DFT results

## In3GaSb4 (P-43m)
PBE results
lattice constant a: 6.531 Å
density: 5.372 g/cm³
mean distance to the nearest neighbour: 2.779 Å

## hexagonal intermetallic Fe$_2$Cu$_2$InAl (P-6m2)
PBE results
volume: 14 Å³/atom

## rutile SnO$_2$
revPBE results
energy of formation: -1.5 eV/atom
observed: formation enthalpy -581 kJ/mol (tetragonal, 293 K)

## Cd4Te3Se (P-43m), -3% biaxial strain in the (111) plane
PBE+D3(BJ) results
lowest optical phonon at the zone centre (negative if imaginary): 18.47 cm⁻¹

## monoclinic palladium zinc tin germanide (Pd$_3$Zn$_3$SnGe) (Pm)
PBE results
remark: doubtful: it includes the strain energy of another functional's geometry
energy of formation: -0.3 eV/atom

## rhombohedral TiCaNP (R3m)
PET-OMAD-S (machine-learned potential) results
energy of formation: -1.2 eV/atom

## hexagonal diamond (C)
PBEsol results
calculated band gap: 3.0 eV
observed: C (diamond): band gap 5.5 eV (indirect, CVD diamond, EELS)

## cubic vanadium carbide (V$_2$C) (Fd-3m)
r2SCAN results
remark: without LO-TO splitting
top optical phonon: 742 cm-1

## Ti (Fm-3m)
PET-OMat-S (machine-learned potential) results
shear modulus (Hill average): 34.30 GPa
Young's modulus (Hill average): 90.76 GPa
elastic constant C11: 116.1 GPa
elastic constant C12: 70.16 GPa
elastic constant C44: 44.89 GPa
observed: Ti (P63/mmc): shear modulus 44.8 GPa (99.0% Ti), Young's modulus 110 GPa (approximate)

## hexagonal copper oxide (CuO) (P6$_3$/mmc)
LDA results
remark: doubtful: it relaxed to a cell whose proportions differ from the given one's by over 8%
volume: 11 Å³/atom
observed: CuO (C2/c): volume 10.13 Å³/atom (diffraction)

## hexagonal intermetallic BaAu$_5$ (P6/mmm), ε_[1-100] = +4.5%, uniaxial
PBEsol results
remark: doubtful: the k-mesh, or the interpolation on it, may be too coarse
density of states within about 0.2 eV of the Fermi level: 0.432 states/eV per atom

## CaF2-type CoSi$_2$
PBE results
lowest optical phonon at the zone centre (negative if imaginary): 324.7 cm⁻¹